Computed values

MACE-MPA-0 (machine-learned potential) gives SrCaHfGeO6 (space group F-43m) an atomic volume of 12.4 A^3/atom.

PBE+D3(BJ) predicts that GeP (space group C2/m) has an atomic volume of 19.8 A^3/atom. In the lab, it shows a volume of 20.75 Å³/atom (90 K, diffraction).

MACE-MPA-0 (machine-learned potential) predicts that AgTaO3 (space group R-3c) has an atomic volume of 12.5 A^3/atom. As measured, AgTaO3 (R3c) has a volume of 12.10 Å³/atom (diffraction).

DFT-LDA gives TiSi (space group Cmmm) an atomic volume of 13.8 A^3/atom.